1. antifluorite Li2S(110) surface, 10.1 Å film: HSE06@PBE calculated smallest direct gap 4.401 eV
2. alpha-UO3 in P-3m1, #164: N12-SX calculated smallest direct gap 3.957 eV; vs experiment: UO3 (P21): band gap = 2.17 eV (experimental value quoted from Idriss)
3. orthorhombic WMoSeTe3 in Pmn21, #31, 2D form, 1 layer: rVV10 calculated smallest direct gap 1.058 eV
4. hexagonal SrCuP(11-20) surface in P-6m2, #187, 14.1 Å film: hybrid DFT (HSE06) (remark: doubtful) calculated smallest direct gap 0.436 eV